{"compound": "Cs7TlNi8Cr12O48", "space_group": "R3, no. 146", "method": "r2SCAN+U", "volume per atom [Å^3/atom]": 14.8}
{"compound": "TiSn3O8", "space_group": "Immm, no. 71", "system": "temperature: 300", "method": "Boltzmann equation in PET-MAD, on a structure that the potential relaxed and DFT didn't", "MLIP-BTE fraction of phonon thermal conductivity arising from intermode tunneling at 300 K [%]": 2.00, "four-phonon scattering rate normalized to the total rate for heat-carrying phonons at 300 K (BTE with MLP force constants) [%]": 4.0, "Λ at κ_cum/κL = 0.5 (MLP-based phonon BTE, 300 K) [nm]": 51.4, "lattice thermal conductivity κa at 300 K (Boltzmann transport, ML potential) [W/m·K]": 16.15, "κ_lat along the b axis at 300 K from the phonon Boltzmann equation with a machine-learned potential [W/m·K]": 19.92, "κph ∥ c (300 K, BTE, ML potential) [W/m·K]": 27.45}
{"compound": "BeAlAsTe", "space_group": "R3m, no. 160", "method": "DFT (r2SCAN)", "volume per atom [Å^3/atom]": 22.8}
{"compound": "MgPtSn", "space_group": "P-62m, no. 189", "method": "DFT (r2SCAN)", "ωp,mid/ωp,max (principal values)": 0.82, "α_sol (flat surface) [%]": 34, "visible light transmission (VLT) at 10 nm film thickness [%]": 30, "plasmonic FOM (−Re ε/Im ε) at 633 nm": 0.59, "R at 633 nm [%]": 67, "difference in reflectivity between polarization directions at a wavelength of 633 nm [points]": 7}
{"compound": "CoNiSi4", "space_group": "I41/amd", "method": "DFT (r2SCAN)", "modulus of rigidity [GPa]": 89, "elastic modulus [GPa]": 232}
{"compound": "PbLa2S4", "space_group": "I-42d", "system": "(110) surface", "method": "DFT (r2SCAN)", "surface energy γ [J/m²]": 0.63}
{"compound": "Th2ScH6", "space_group": "Immm, no. 71", "system": "spin-orbit: if heavy", "method": "the Boltzmann equation for a metal (on r2SCAN's electron-phonon coupling, with PBEsol's spin-orbit correction)", "resistivity due to electron-phonon scattering at 300 K [μΩ-cm]": 14.58, "r2SCAN electron-phonon resistivity at 300 K in the lowest-resistivity direction, including any SOC correction [μΩ-cm]": 13.13, "ρ_max/ρ_min over directions (r2SCAN, SOC-corrected where applicable)": 1.24, "electron MFP at 300 K (r²SCAN, incl. SOC correction if any) [nm]": 17.2, "r2SCAN Drude scattering time τ of electrons at 300 K, including any SOC correction [fs]": 30.9, "r2SCAN square-wire resistivity ρ (w = 8 nm, T = 300 K, any SOC correction included) [μΩ-cm]": 32.8}
{"compound": "Cu5ZnGe6O18", "space_group": "P2/m, no. 10", "method": "DFT (r2SCAN)", "max. atomic moment [μ_B]": 0.68, "volume magnetization μ0M [T]": 0.00, "ferromagnetic stabilization energy relative to the lowest competing magnetic order [meV per magnetic atom]": -27}
{"compound": "K2Ni2O3", "space_group": "P21/c, no. 14", "method": "r2SCAN+U", "volume per atom [Å^3/atom]": 14.7}
{"compound": "B2 ZrCo", "method": "DFT (r2SCAN)", "volume per atom [Å^3/atom]": 16.5, "experimental value": "volume 16.09 Å³/atom (diffraction)"}
{"compound": "wurtzite-derived ZnSiN2", "method": "a fit to the RPA's screening (on r2SCAN's bands)", "range-separation parameter μ [Å⁻¹]": 1.45}
{"compound": "LuHfTaO3", "space_group": "P-6, no. 174", "method": "DFT (r2SCAN)", "net magnetic moment μ [μB/atom]": 0.00}
{"compound": "Ca2FeOsO6", "space_group": "Pca21, no. 29", "method": "r2SCAN+U", "ρ [g/cc]": 6.15, "energy above the lowest-energy combination of other phases [meV atom⁻¹]": 9}
{"compound": "MnPdPt2O6", "space_group": "Cmmm, no. 65", "system": "temperature: 300", "method": "Boltzmann equation in r2SCAN+U", "mean fractional linewidth ⟨Γ/ω⟩ at T = 300 K from the r2SCAN+U phonon Boltzmann equation [%]": 0.86, "off-diagonal share of the phonon thermal conductivity at 300 K in an r2SCAN+U BTE calculation [%]": 0.64}
{"compound": "Mg2Al3Si5", "space_group": "P4/mmm, no. 123", "method": "r2SCAN, from the optical spectrum", "plasma frequency ωp of the free electrons [eV]": 10.80}
{"compound": "β-CrPO4", "method": "r2SCAN+U", "bulk modulus [GPa]": 133}
{"compound": "LiHgAsS4", "space_group": "I-4", "system": "start: r²SCAN", "method": "GW (G₀W₀@r2SCAN)", "calculated E_gap [eV]": 3.14}
{"compound": "BaCaAg4", "space_group": "P6/mmm", "method": "r2SCAN, from the Fermi surface", "average plasma frequency ωp [eV]": 4.18}
{"compound": "RhVO4", "space_group": "Cm, no. 8", "system": "spin-restricted", "method": "r2SCAN+U", "formation energy [eV per atom]": -1.77}
{"compound": "Y2Sc2Zr2BeB11", "space_group": "P-6m2, no. 187", "system": "spin-orbit: if heavy", "method": "anisotropic Eliashberg theory in r2SCAN", "anisotropic Eliashberg Tc (r2SCAN, with any spin-orbit correction) [K]": 3.5}
{"compound": "BaPbLa2Ga2O8", "space_group": "P2/m", "method": "DFT (r2SCAN)", "volume per atom [Å^3/atom]": 14.0}
{"compound": "Ca3InO(100) surface", "space_group": "Pm-3m, no. 221", "method": "DFT (r2SCAN)", "surface energy γ [J/m²]": 0.79}
{"compound": "YRu2", "space_group": "Fd-3m, no. 227", "method": "DFT (r2SCAN)", "volume per atom [Å^3/atom]": 17.7}
{"compound": "FeAlF6", "space_group": "R-3", "system": "temperature: 300", "method": "Boltzmann equation in the hybrid HSE06", "HSE06-BTE average phonon linewidth normalized by frequency at 300 K [%]": 2.20, "κC/(κP + κC) at 300 K (phonon BTE, HSE06) [%]": 7.00}